Computed values

Q: What does MACE-MPA-0 (machine-learned potential) give for NbLa$_2$KO$_6$ [R3, No. 146] (remark: without LO-TO splitting)?
A: The maximum zone-center phonon frequency (no LO-TO splitting) is 640 cm^-1.

Measurements on unstrained MoCaO4 (I41/a) find a highest zone-centre phonon of 879 cm⁻¹ (spontaneous Raman).
Q: What does GGA-PBEsol give for scheelite-type MoCaO$_4$ [I4$_1$/a, No. 88] (+1% (001) biaxial strain) (remark: without LO-TO splitting)?
A: The maximum zone-center phonon frequency (no LO-TO splitting) is 870 cm^-1.

Task: estimate the PET-OMat-S (machine-learned potential) result for GaIn$_4$AsSb$_4$ [Imm2, No. 44] (remark: without LO-TO splitting).
Answer: maximum zone-center phonon frequency (no LO-TO splitting) 196 cm^-1

Q: What does SevenNet-l3i5 (machine-learned potential) give for YIn2AlN4 [P4/mmm] (remark: without LO-TO splitting)?
A: The maximum zone-center phonon frequency (no LO-TO splitting) is 517 cm^-1.